Calculations on As₂SO₆ (P2₁2₁2) with HSE06 with spin-orbit coupling yield a minimum direct gap minus fundamental gap from HSE06 with spin-orbit coupling of 0.24 eV and a decrease in the HSE06 bandgap on including SOC of 0.04 eV. Calculations on Hf3GeO8 (I-42m) with TASK yield a calculated bandgap of 6.02 eV. Calculations on Fe₂Bi₅O₁₂ (C2/m) with r²SCAN+U yield a modulus of elasticity in shear of 47 GPa and an E-modulus of 126 GPa. With Boltzmann equation in PET-MAD, on a structure that the potential relaxed and DFT didn't, we obtain for Sc₂O₃ (Ia-3) (temperature: 300) a relative weight of the Wigner coherence term in κ_lat at room temperature (BTE with an ML interatomic potential) of 9.44 %, a fraction of the scattering of heat-carrying phonons arising from four-phonon (4ph) processes at room temperature in a Boltzmann transport calculation with a machine learning interatomic potential (MLIP) of 2.4 %, a Λ at κ_cum/κ_L = 0.5 (MLP-based phonon BTE, 300 K) of 72.5 nm, a lattice thermal conductivity along the a axis at room temperature from the Boltzmann transport equation with a machine learning interatomic potential of 12.63 W/mK, a lattice thermal conductivity along the b axis at room temperature from the Boltzmann transport equation with a machine-learning potential of 12.63 W/mK and a κ_ph ∥ c (300 K, BTE, ML potential) of 12.63 W/mK. Experimentally, it has a thermal conductivity of 17 W/(m K) (polycrystal, 300 K) and a thermal conductivity of 18 W/(m K) (single crystal, undoped). Calculations on Sc3PtZn2 (P-3m1) with r2SCAN yield a modulus of elasticity in shear of 47 GPa and an E-modulus of 122 GPa. Calculations on AuPtBa₆ (P-31c) with r2SCAN yield an average volume per atom of 51.9 Å3/atom. Calculations on the (11-1) surface of Ba2SrMoO6 (P21/c) with r2SCAN yield a γ_surf of 0.80 J m⁻². Calculations on Al₆Co (Cmcm) with PBEsol yield a formation energy per atom of -0.20 eV per atom. Calculations on La₂SiP (Cmcm) with r²SCAN+rVV10 yield a modulus of elasticity in shear of 41 GPa and an E-modulus of 103 GPa. Calculations on LaSeBr (P21/c) (temperature: 300) with Boltzmann equation in PET-OMat, on a structure that the potential relaxed and DFT didn't yield a mean lattice thermal conductivity κ_L at room temperature (BTE, machine learning potential) of 1.00 W/mK, a lattice thermal conductivity (LTC) along the highest-LTC direction, MLFF-based BTE, 300 K of 1.34 W/mK, a lowest directional lattice thermal conductivity at room temperature from the Boltzmann transport equation with a machine-learning interatomic potential of 0.69 W/mK, a highest-to-lowest directional ratio of lattice thermal conductivity κ_l at room temperature obtained by solving the BTE with a machine learning potential (MLP) of 1.94, an isotopically pure mean κ_L at room temperature (MLIP, BTE) of 1.01 W/mK and an average phonon linewidth-to-frequency ratio at room temperature from the Boltzmann transport equation with a machine-learned interatomic potential of 3.30 %. With r²SCAN, with independent particles, we obtain for Ru₂ThB₂ (Fddd) a k (film, λ = 365 nm) of 2.86 and an optical constant n of the film at a wavelength of 365 nm of 3.17. With r2SCAN, we obtain for the (11-22) surface of Sc5MgGa3 (P63/mcm) a γ_surf of 1.37 J m⁻². Calculations on Al₃Sc₇ (Cmmm) (wavelength: 800, thickness: 10) with r2SCAN yield a lowest principal plasma energy of 1.00 eV, a principal plasma energy ratio ħω_p,mid/ħω_p,max of 0.98, a power reflection coefficient at 800 nm of 64 %, a quasi-static Q_LSPR (−ε_1/ε_2) at 800 nm of 0.271, a L* value of 79 and an a* (+ red, − green) of 3. With isotropic Eliashberg theory in r²SCAN, we obtain for BeNi₃Sc₂ (P6₃/mmc) a superconducting T_c within the isotropic approximation to Eliashberg theory of 0.0 K. Calculations on Ti₄NdSr₂NaO₁₂ (P-42m) with r²SCAN+rVV10 yield a formation energy per atom of -3.43 eV per atom. With HSE06, on the structure from r²SCAN, of the electrons alone, at long wavelengths, we obtain for Mg₂Ge₃O₈ (P6₃mc) a HSE06 birefringence of 0.160 and a HSE06 refractive index of 1.805.